First-principles data

Compound, Symmetry, Case, Method, Result, experiment
HfMn2As2, I4/mmm, -, MS1, N(E) within ~0.2 eV of EF 0.714 states/eV per atom, -
URhSn, P-62m, -, r2SCAN, E_form -0.65 eV per atom, -
CaZrSeO6, P312, "+1.6% biaxial strain parallel to (11-20), zero out-of-plane strain", PBEsol, electron effective mass m* 0.55 m0, -
InSbF6, C2/m, +3% strain applied along the [100] axis, PET-MAD-S 1.6 (machine-learned potential), E(ε) − E(0) 0.942 meV atom⁻¹; applied uniaxial stress (σ > 0 for tension) 0.598 GPa, -
Ti6MnCo, I4/mmm, at 6 GPa, r2SCAN, unit-cell edge length a 4.165 Å; c 13.32 Å; theoretical density 5.766 g cm⁻³; average nearest-neighbor distance 2.598 Å; shortest center-to-vertex distance in the Mn coordination polyhedron 2.538 Å; maximum distance from Mn to its first-shell neighbors 2.538 Å, -
CuSnSb2, I-42d, +0.75% biaxial strain in the (001) plane, r2SCAN, N(E) within ~0.2 eV of EF 0.505 states/eV per atom; E(ε) − E(0) 0.337 meV atom⁻¹; ⟨σ∥⟩ (tension positive) 0.327 GPa, -
C32H30O8S2, P-1, pressure: 1.5 GPa, rVV10, cell volume per atom 8.8 Å³ per atom, "C32H30O8S2 (P-1) at ambient pressure: volume = 9.78 Å³/atom (100 K, diffraction)"
SmCo2P2, I4/mmm, +0.8% strain applied along the [001] axis, PBEsol, magnetization M 1.35 μB/atom, -
χ-WCo3, -, "(0001) biaxial strain, ε = +1.2%", HSE06, calculated Eg 0.00 eV, -
SnCd3Se4, Fmmm, -, PBEsol, N(E) within ~0.4 eV of EF 0.169 states/eV per atom, -
HfO2, Pca21, -1.5% strain applied along the [001] axis, PBEsol, calculated Eg^dir 4.591 eV, "unstrained HfO2 (monoclinic, P21/c): smallest direct gap = 5.61 eV (powder, 300 K, diffuse reflectance)"
Sr2BiTaO6, C2/m, -, PBEsol, K0 137 GPa, -